{"formula": "cubic Laves phase LaOs2", "xc": "PBE", "V/N [Å³ per atom]": 19, "lab value": "volume = 19.29 Å³/atom (diffraction)"}
{"formula": "RaBa2WO6", "sg": "No. 87", "xc": "HSE06", "V/N [Å³ per atom]": 17}
{"formula": "Ba3FeOsO7", "sg": "I4mm", "xc": "r²SCAN+U", "V/N [Å³ per atom]": 15}
{"formula": "Cr2OsO6", "sg": "No. 136", "xc": "r²SCAN+U", "V/N [Å³ per atom]": 10}
{"formula": "NiFeCr4S8", "sg": "No. 10", "xc": "r2SCAN", "V/N [Å³ per atom]": 16}
{"formula": "cubic perovskite BaNbO3", "sg": "Pm-3m", "xc": "r2SCAN", "V/N [Å³ per atom]": 14, "lab value": "volume = 13.18 Å³/atom (diffraction)"}
{"formula": "Rb2LiWCl6", "sg": "No. 123", "xc": "r²SCAN+U+rVV10", "V/N [Å³ per atom]": 26}
{"formula": "VCr3N", "sg": "No. 123", "xc": "r2SCAN", "V/N [Å³ per atom]": 11}
{"formula": "LiCeBi2", "sg": "No. 129", "xc": "r2SCAN", "V/N [Å³ per atom]": 28}
{"formula": "Cs3NiGeO5", "sg": "No. 8", "xc": "r²SCAN+U", "V/N [Å³ per atom]": 25}
{"formula": "Ba3SnN", "sg": "No. 123", "xc": "PBE", "V/N [Å³ per atom]": 34}
{"formula": "Na2Sr2NI3", "sg": "No. 166", "xc": "r2SCAN", "V/N [Å³ per atom]": 29}
{"formula": "Pb2VF6", "sg": "No. 225", "xc": "r2SCAN", "V/N [Å³ per atom]": 14}
{"formula": "TlNi3CoO8", "sg": "No. 166", "xc": "r²SCAN+rVV10", "V/N [Å³ per atom]": 14}
{"formula": "TiFeRu4Ge2", "sg": "No. 141", "xc": "r²SCAN+rVV10", "V/N [Å³ per atom]": 13}
{"formula": "SbSBr", "sg": "No. 62", "xc": "r²SCAN+D4", "V/N [Å³ per atom]": 27, "lab value": "volume = 26.01 Å³/atom (diffraction)"}
{"formula": "CaFeN2", "sg": "No. 33", "xc": "r2SCAN", "V/N [Å³ per atom]": 13}
{"formula": "Ta5Ir4Pd", "sg": "No. 123", "xc": "r2SCAN", "V/N [Å³ per atom]": 16}
{"formula": "Fe4Cr2O9", "sg": "Cc", "xc": "r²SCAN+U", "V/N [Å³ per atom]": 10}
{"formula": "TlThF5", "sg": "No. 2", "xc": "r2SCAN", "V/N [Å³ per atom]": 17}
{"formula": "Ba2SrTe4", "sg": "No. 12", "xc": "r²SCAN+rVV10", "V/N [Å³ per atom]": 42}
{"formula": "Na2Ca3Sb4", "sg": "No. 2", "xc": "r²SCAN+rVV10", "V/N [Å³ per atom]": 30}
{"formula": "KLi2NbO4", "sg": "No. 11", "xc": "r2SCAN", "V/N [Å³ per atom]": 15}
{"formula": "K3BO3", "sg": "No. 176", "xc": "PBE", "V/N [Å³ per atom]": 24}
{"formula": "Ba5Pt2Bi", "sg": "No. 140", "xc": "r2SCAN", "V/N [Å³ per atom]": 37}
{"formula": "Gd4C2H2Se", "sg": "R-3m", "xc": "HSE06", "V/N [Å³ per atom]": 17}
{"formula": "Li3MnSnP3", "sg": "No. 59", "xc": "r2SCAN", "V/N [Å³ per atom]": 19}
{"formula": "LaNb3O6", "sg": "R-3", "xc": "r2SCAN", "V/N [Å³ per atom]": 15}
{"formula": "RhSi", "sg": "No. 14", "xc": "PBE", "V/N [Å³ per atom]": 13, "lab value": "volume = 13.04 Å³/atom (diffraction)"}
{"formula": "NbNS", "sg": "No. 166", "xc": "r²SCAN+rVV10", "V/N [Å³ per atom]": 15}
{"formula": "LiNiF3", "sg": "No. 1", "xc": "r²SCAN+rVV10", "V/N [Å³ per atom]": 10}
{"formula": "Li3BN2", "sg": "No. 12", "xc": "r2SCAN", "V/N [Å³ per atom]": 9, "lab value": "Li3BN2 (P42/mnm): volume = 9.45 Å³/atom (diffraction)"}